Calculated properties

Crystal, Space group, Case, Functional, Remark, Result, measured
ZnAgSb, F-43m, -, PBEsol, without LO-TO splitting, ω_max(Γ) 149 cm⁻¹, -
Sc2Al5Rh, I4/mmm, -, PET-OMAD-S (machine-learned potential), -, "VRH shear modulus G 70.07 GPa; VRH-averaged elastic modulus E 171.4 GPa; largest normal-mode wavenumber at the simulation cell's Brillouin-zone center 366.8 cm⁻¹; E_mix (ref. ScRh3 and ScAl3, both Pm-3m) -70.73 meV per atom; νH 0.223; polycrystalline longitudinal sound velocity 6.861 km s⁻¹", -
B2 ScAg, -, -, PBEsol, -, bulk resistivity at room temperature 22 uOhm cm, -
CrB-type nickel monoboride, -, under 9 GPa, PBEsol, -, λ 0.216; electronic mean free path at room temperature 12.70 nm, -
Ruddlesden-Popper strontium orthotitanate, I4/mmm, -, mBJ, -, "theoretical direct gap Eg,dir 3.185 eV", -
HfTa3Al2C2, P3m1, -, PET-OMat-S (machine-learned potential), -, elastic modulus C44 123.8 GPa; νH 0.239; polycrystalline longitudinal sound velocity 5.369 km s⁻¹; transverse sound velocity vt of the polycrystalline aggregate 3.145 km s⁻¹; Debye temperature from elastic constants 420.7 K, -
NbVSi, P3m1, -, PBEsol, -, "elastic modulus C44 64.12 GPa; isotropically averaged Drude plasma energy 5.141 eV; Drude plasma frequency for light polarized in the basal plane 5.230 eV; ħω_p,c 4.958 eV; bulk resistivity × MFP, directional mean 10.17 10⁻¹⁶ Ω m²; basal-plane ρλ 9.755 10⁻¹⁶ Ω m²", -
barium trisulfide, P-421m, -, SCAN, -, V/N 25 A^3/atom, BaS3 (P21212): volume = 24.16 Å³/atom (diffraction)